r²SCAN predicts that triclinic Al$_6$N$_2$P$_2$SbAs [P1] has a volume of 17.9 Å³/atom.

WC gives GaInNAs [Pmn21] a volume of 19.0 Å³/atom.

HSE06+D3 gives beta-GaSe [P63/mmc] (remark: without LO-TO splitting) a highest zone-center phonon of 312 cm-1. In the lab, it shows a highest zone-centre phonon of 306.4 cm⁻¹ (hexagonal layered (beta), single crystal, Raman scattering).

MACE-MPA-0 (machine-learned potential) gives tetragonal InNi$_6$Ta [P4/mmm] (remark: without LO-TO splitting) a highest zone-center phonon of 244 cm-1.